Computed values

[r2SCAN+rVV10] ordered Mg₀.₂₅Cd₀.₇₅Se (I-42m, #121), temperature: 300: lattice thermal conductivity in its best direction at 300 K by the Boltzmann equation in r2SCAN = 4.46 W/(m K), mean lattice thermal conductivity with one isotope of each element at 300 K by the Boltzmann equation in r2SCAN = 4.46 W/(m K), share of the heat-carrying phonons' scattering that is by four-phonon collisions at 300 K by the Boltzmann equation in r2SCAN = 24.0 %, free path beyond which half of the heat is carried at 300 K by the Boltzmann equation in r2SCAN = 132.6 nm, lattice thermal conductivity along a at 300 K by the Boltzmann equation in r2SCAN = 4.46 W/(m K), lattice thermal conductivity along b at 300 K by the Boltzmann equation in r2SCAN = 4.46 W/(m K)
[DFT (r2SCAN)] MgPtF₆ (R-3, #148): calculated least direct gap = 3.03 eV
[r2SCAN+rVV10] Sr(SeH)I (P6₃mc, #186): bulk modulus = 18 GPa
[DFT (r2SCAN)] ordered GaAs₀.₇₅P₀.₂₅ (P-43m, #215): lattice thermal conductivity along a at 300 K by the Boltzmann equation in r2SCAN = 38.24 W/(m K), lattice thermal conductivity along b at 300 K by the Boltzmann equation in r2SCAN = 38.24 W/(m K), lattice thermal conductivity along c at 300 K by the Boltzmann equation in r2SCAN = 38.24 W/(m K), free path beyond which half of the heat is carried at 300 K by the Boltzmann equation in r2SCAN = 350.3 nm, mean lattice thermal conductivity with one isotope of each element at 300 K by the Boltzmann equation in r2SCAN = 38.98 W/(m K), share of the heat-carrying phonons' scattering that is by four-phonon collisions at 300 K by the Boltzmann equation in r2SCAN = 8.9 %
[HSEsol] chalcopyrite MgSiP2 (I-42d): electronic permittivity = 7.59, lowest optical vibration at Γ = 127 cm⁻¹, highest vibration at Γ, with the longitudinal shift = 539 cm⁻¹ [measured: electronic permittivity 7.622 (single crystal, along c, ellipsometry)]
[DFT (PBEsol)] Sn₂Te₃ (P-3m1, #164): phonon-limited resistivity at 300 K along the best direction = 28.77 μΩ cm, ratio of the highest to the lowest resistivity by direction = 1.43, phonon-limited resistivity at 77 K by Ziman's formula = 8.09 μΩ cm, rise of the phonon-limited resistivity with temperature at 300 K = 0.340 % per K, Drude lifetime of the electrons at 300 K = 7.2 fs, plasma energy in PBEsol = 4.33 eV
[linear response in r2SCAN] Pr₄Ge₂Cl₃ (P-3m1, #164): electron-phonon coupling λ = 0.36
[r2SCAN+U] gallium antimonate (GaSbO₄) (Cmmm, #65): calculated band gap = 1.9 eV